Simulation summary

aluminum nitride | r²SCAN+D3(BJ) (remark: without LO-TO splitting) | highest optical phonon frequency at Γ 747 cm-1; vs experimental value: AlN (F-43m): highest zone-centre phonon 646 cm⁻¹ (film, infrared spectroscopic ellipsometry)